Compound, Space group, System, Theory, Remark, Result, observed
SnSi₇Ge₈, P4̄m2, at a pressure of 4 GPa, PBE0@PBE, -, theoretical smallest direct gap 1.338 eV, -
Pd2CoNiGe2, P-6m2, on the lattice of Pd2PtNiGe2, DFT (PBEsol), -, density of states within about 0.2 eV of the Fermi level 0.662 states/eV per atom, -
NbS₂, P3̄m1, -, optB88-vdW, without LO-TO splitting, top optical phonon 383 cm⁻¹, "NbS2 (3-layer polytype, R3m): highest zone-centre phonon 450 cm⁻¹ (Raman spectroscopy)"
Cu₂InGaO₄, P3̄m1, biaxially strained by +2.4% in the (101̄0) plane, PBE+D3(BJ), -, "energy relative to the unstrained cell 12.22 meV/atom; mean in-plane stress, positive in tension 6.255 GPa", -
tetragonal K₂TeBr₆, -, -, r2SCAN meta-GGA, -, theoretical smallest direct gap 2.602 eV, -
YTaO4, P-4m2, -, DFT (PBE), -, volume 12 Å³ per atom, YTaO4 (P2/c): volume 12.21 Å³/atom (diffraction)
Fe₃CoNi₂, Pmmm, at a pressure of 7.5 GPa, r2SCAN meta-GGA, -, net moment 1.9 μB per atom, -
CoNi₁₁O₁₆, P4̄m2, -, PBE+U, -, largest spin moment on one atom 3.010 μB, -